First-principles data

According to DFT (r2SCAN), HfTaCN (space group No. 156) has a phonon-induced electrical resistivity parallel to the basal plane at 300 K of 38.62 micro-ohm cm, a ρ$_{ph}$(300 K) along c of 19.27 micro-ohm cm, an electron-phonon mass enhancement parameter λ of 0.408 and a mean free path of electrons at 300 K of 10.22 nm.

At the PBEsol+D3(BJ) level, CaMg$_2$Sb$_2$ (space group No. 164) shows a volume per atom of 26.5 Å3/atom. In the lab, it shows a volume of 28.51 Å³/atom (diffraction).